Simulation summary

Calculations on Fe1 Mn2 Ni2 Pt1 [P4mm] with MACE-MPA-0 (machine-learned potential) (remark: without LO-TO splitting) yield a top zone-centre optical mode of 248 cm⁻¹. Calculations on Sr2GaP2O8F2 [P21/c] (-0.75% biaxial strain in the (001) plane) with DFT-PBEsol yield a strain energy of 0.660 meV/atom and a mean biaxial stress (tension positive) of -1.117 GPa. Calculations on C1 Zr6 [P$\bar{3}$1m] with HSE12s yield a calculated band gap E$_g$ of 0.0 eV. With DFT-r2SCAN, we obtain for Sc2 Zn1 [I4/mmm] a DOS within ~0.2 eV of E$_F$ of 1.236 states/eV per atom and an avg. Fermi velocity v$_F$ of 2.048 10⁵ m/s. With SCAN, we obtain for Fe1 In1 Mn6 O2 [Fm$\bar{3}$m] a net magnetic moment μ of 2.5 μB/atom. With DFT-PBEsol, we obtain for Zr3Ru2Si4 [C2/m] a ΔH$_f$ of -0.9 eV atom⁻¹. With r2SCAN+D3(BJ), we obtain for C$_6$H$_7$NO$_3$ [P2$_1$/m] a maximum distance from O to its first-shell neighbors of 1.448 Å. Calculations on Hf1 S8 Sn1 Ti2 [P3m1] with r2SCAN+rVV10 yield a calculated band gap E$_g$ of 0.6 eV. With DFT-HSE06, we obtain for Al7As4Sb3 [R3] (+0.8% uniaxial strain along [0001]) a calculated lowest direct band-gap energy E$_{dir}$ of 2.329 eV, a hole effective mass (harmonic mean over directions) of 0.245 m_e, a strain energy of 0.604 meV/atom and a σ$_{uniaxial}$ (tensile > 0) of 0.947 GPa. Calculations on Co1 Cu5 Pt1 [R3m] with EAM (force field) yield a Hill shear modulus of 45.67 GPa, a polycrystalline Young's modulus (Hill) of 123.3 GPa, an elastic tensor component C$_{11}$ of 220.1 GPa, an elastic tensor component C$_{12}$ of 109.5 GPa, an elastic tensor component C$_{13}$ of 84.49 GPa and an elastic tensor component C$_{33}$ of 238.2 GPa. Calculations on Co2Cu4AgTi [Pmm2] with DFT-PBEsol yield a D$_{calc}$ of 8.945 g/cc, a nearest-neighbor distance averaged over all atoms of 2.489 Å, a cell parameter a of 2.762 Å, a lattice constant b of 3.349 Å, a c-axis lattice parameter of 10.59 Å and an average Ti-site bond length (12 nearest neighbors) of 2.578 Å. With DFT-r2SCAN, we obtain for ordered Zr$_{0.5}$Ti$_{0.5}$Ir$_3$ [Fm$\bar{3}$m] (+1.6% [001] uniaxial strain, lateral dimensions fixed) a DOS within ~0.2 eV of E$_F$ of 0.714 states/eV per atom, a strain energy of 5.114 meV/atom and a σ$_{uniaxial}$ (tensile > 0) of 6.911 GPa. Calculations on Au2 Cs4 P1 Sb1 [Amm2] with TPSS yield a calculated band gap E$_g$ of 1.1 eV. Calculations on Hf$_2$CS MAX phase with OFR2 yield an average volume per atom of 15 Å3/atom. Calculations on Co1 Ge1 Ni3 Si3 [R3] (under biaxial strain of -1.5% in the (0001) plane) with DFT-r2SCAN yield a DOS within ~0.2 eV of E$_F$ of 0.318 states/eV per atom, a strain energy of 5.218 meV/atom and a mean biaxial stress (tension positive) of -5.033 GPa. With SevenNet-0 (machine-learned potential), we obtain for Co5 Ni3 Pd2 [Amm2] a ΔH$_f$ of 0.1 eV atom⁻¹. With r2SCAN+D3(BJ), we obtain for C$_3$H$_5$NSe$_2$ [P$\bar{1}$] a cell parameter a of 5.545 Å, a lattice constant b of 6.792 Å, a c-axis lattice parameter of 8.141 Å, a D$_{calc}$ of 2.511 g/cc and a nearest-neighbor distance averaged over all atoms of 1.239 Å. With WC, we obtain for NpOs2 [Fd-3m] a DOS within ~0.2 eV of E$_F$ of 1.411 states/eV per atom and a maximum atom-resolved spin moment of 2.897 μ_B. Experiment gives it an ordered moment of 0.4 μB (polycrystal, for Np, Mössbauer hyperfine field). With DFT-HSE06, we obtain for Pb3 S4 Se2 Sn3 [P3m1] (-2% uniaxial strain parallel to [11$\bar{2}$0]) (remark: doubtful: the cells may differ in a second way, such as a distortion that only some of them made, so their differences needn't come from the stated change) an average volume per atom of 27 Å3/atom. With DFT-HSE06, we obtain for Ba2 Nb1 O6 Tl1 [I4/m] an average volume per atom of 15 Å3/atom. With TM, we obtain for Ag1 Au3 Sn3 [Cm] (+1% (100) biaxial strain, out-of-plane dimension fixed) (remark: doubtful: the cell isn't fully relaxed) a DOS within ~0.2 eV of E$_F$ of 0.368 states/eV per atom and a mean biaxial stress (tension positive) of 1.851 GPa. Calculations on C$_{10}$H$_8$N$_2$ [P2$_1$/c] (external pressure of 3 GPa) with DFT (LDA) yield a hole effective mass (harmonic mean over directions) of 2.716 m_e. Calculations on PbFCl-type LaSF (under biaxial strain of +1% in the (001) plane) with DFT-PBEsol (remark: without LO-TO splitting) yield a top zone-centre optical mode of 334 cm⁻¹. Calculations on titanite-type CaGe$_2$O$_5$ [C2/c] (under biaxial strain of +1.2% in the (100) plane) with r2SCAN+rVV10 yield a calculated lowest direct band-gap energy E$_{dir}$ of 3.129 eV. With DFT-PBEsol, we obtain for YHf2Al4 [I4/mmm] a ΔH$_f$ of -0.4 eV atom⁻¹. Calculations on Cd5SSeTe3 [R3m] (R3m order with 29% unlike pairs) with DFT-HSE06 (remark: doubtful: it includes the strain energy of another functional's geometry) yield an energy per atom referenced to the R3m-ordered phase with 14% unlike pairs of 1.197 meV/atom. Calculations on La4GePTe2 [Imma] (Imma order with 62% unlike pairs) with r2SCAN+SOC yield a DOS within ~0.4 eV of E$_F$ of 0.358 states/eV per atom. Calculations on La2 Ni1 Pd1 Pt8 [P6/mmm] (under biaxial strain of +1% in the (10$\bar{1}$0) plane) with HSEsol yield a DOS within ~0.4 eV of E$_F$ of 0.544 states/eV per atom. With DFT-PBEsol, we obtain for CrMnCo4Al2 [P4/mmm] a B$_0$ of 218 GPa. Calculations on ordered GaAs$_{0.2}$Sb$_{0.8}$ [I$\bar{4}$] (under biaxial strain of -0.75% in the (110) plane) with mBEEF yield a calculated lowest direct band-gap energy E$_{dir}$ of 0.299 eV. In experiments on unstrained GaAs0.2Sb0.8 (alloy, F-43m), the band gap is 0.68 eV (polycrystal, 300 K, optical). With rev-vdW-DF2, we obtain for HfVSe3Te [Pm] (no spin) a cell parameter a of 6.289 Å, a lattice constant b of 3.567 Å, a c-axis lattice parameter of 12.47 Å, a D$_{calc}$ of 7.052 g/cc and a nearest-neighbor distance averaged over all atoms of 2.579 Å. With MACE-MPA-0 (machine-learned potential), we obtain for Au1 Bi2 K5 [R$\bar{3}$m] (remark: without LO-TO splitting) a top zone-centre optical mode of 139 cm⁻¹.